Simulation summary

Sn2AuAg5 (Pm) by DFT (r2SCAN) -> average volume per atom 18.8 Å³/atom
ordered CdS0.5Se0.5 (P3m1), +1.5% uniaxial strain along [0001] by PET-OMAD-S (machine-learned potential) -> average volume per atom 26.5 Å³/atom
TaScSe2Te2 (P3m1) by PBE+D3(BJ) -> average volume per atom 24.8 Å³/atom
InCo6ScN2 (P4/mmm) by PET-OMat-S (machine-learned potential) -> average volume per atom 11.4 Å³/atom
B2 ZnY by PET-OMAD-S (machine-learned potential) -> average volume per atom 21.8 Å³/atom; vs observed: volume = 22.56 Å³/atom (diffraction)
CuF (P63mc) by DFT (PBE) -> average volume per atom 12.1 Å³/atom
CsCdCl3 (R-3m) by SevenNet-0 (machine-learned potential) -> average volume per atom 32.0 Å³/atom; vs observed: CsCdCl3 (P63/mmc): volume = 29.21 Å³/atom (diffraction)
ordered Sn0.5Ge0.5Te (R3m), -2% biaxial strain in the (0001) plane by DFT (PBEsol) -> average volume per atom 28.1 Å³/atom
Ge5OSe4 (I4/mmm) by DFT (PBEsol) -> average volume per atom 20.0 Å³/atom
SbSeI (Pnma), +1.2% biaxial strain in the (100) plane by PET-OMAD-S+D3(BJ) (machine-learned potential) -> average volume per atom 28.4 Å³/atom; vs observed: unstrained SbSeI (Pnma): volume = 31.15 Å³/atom (diffraction)
hcp Pb (P63/mmc) by DFT (PBE) -> average volume per atom 32.7 Å³/atom; vs observed: volume = 29.31 Å³/atom (diffraction)
marcasite-type RuAs2, +2.4% biaxial strain in the (001) plane by MACE-MPA-0 (machine-learned potential) -> average volume per atom 17.7 Å³/atom; vs observed: unstrained RuAs2 (Pnnm): volume = 16.61 Å³/atom (diffraction)
PtCu3Al8 (C222) by DFT (PBEsol) -> average volume per atom 14.9 Å³/atom
TaScO4 (P-4m2) by DFT (PBEsol) -> average volume per atom 10.4 Å³/atom
ordered Ga0.5Al0.5Ni (Fm-3m) by WC -> average volume per atom 11.9 Å³/atom
PtSr2TeO6 (C2/m) by DFT (r2SCAN) -> average volume per atom 16.1 Å³/atom
PdNiSi2 (P21/m), +1.5% biaxial strain in the (001) plane by PET-OMat-S (machine-learned potential) -> average volume per atom 13.9 Å³/atom
Ru3TiO8 (C2/m) by GFN1-xTB (tight binding) -> average volume per atom 10.2 Å³/atom
3C-GeC, +2% biaxial strain in the (001) plane by DFT (PBEsol) -> average volume per atom 12.2 Å³/atom
Ti2NbTaSi4 (Pmmm), -0.8% biaxial strain in the (010) plane by DFT (PBE) -> average volume per atom 15.2 Å³/atom
B2AsN (R3m) by GFN1-xTB (tight binding) -> average volume per atom 9.6 Å³/atom
Sn3HfSe8 (P-4m2), at 2 GPa by PBE+D3(BJ) -> average volume per atom 24.9 Å³/atom
Sc2GaAlN4 (R3m), at 9 GPa by DFT (PBE) -> average volume per atom 9.9 Å³/atom
TiN, -2% biaxial strain in the (001) plane by PET-OMAD-S (machine-learned potential) -> average volume per atom 9.0 Å³/atom; vs observed: unstrained TiN (Fm-3m): volume = 9.51 Å³/atom (diffraction)
Fe4NiMgO8 (R3m) by DFT (PBEsol) (remark: not the ground state; doubtful: the cell isn't fully relaxed) -> average volume per atom 9.5 Å³/atom
In2AlSc5N8 (P2), -1.5% biaxial strain in the (001) plane by SevenNet-0 (machine-learned potential) -> average volume per atom 11.2 Å³/atom
hexagonal perovskite NiRbCl3, +1% uniaxial strain along [0001] by DFT (PBE) -> average volume per atom 26.2 Å³/atom; vs observed: unstrained NiRbCl3 (P63/mmc): volume = 24.74 Å³/atom (diffraction)
Sb2Te3 (R-3m) by PBE+D3(BJ) -> average volume per atom 31.2 Å³/atom; vs observed: volume = 31.24 Å³/atom (diffraction)
ordered AuCl0.25I0.75 (Cm), at 0.5 GPa by DFT (PBEsol) -> average volume per atom 31.0 Å³/atom
Ru2TiTa (P4/mmm), +3% biaxial strain in the (100) plane by DFT (PBEsol) -> average volume per atom 15.3 Å³/atom
AlScGaInO6 (Cm) by MACE-MPA-0 (machine-learned potential) -> average volume per atom 12.2 Å³/atom
FeTiO3 (R3c) by DFT (PBE) -> average volume per atom 10.5 Å³/atom; vs observed: FeTiO3 (R-3): volume = 10.53 Å³/atom (diffraction)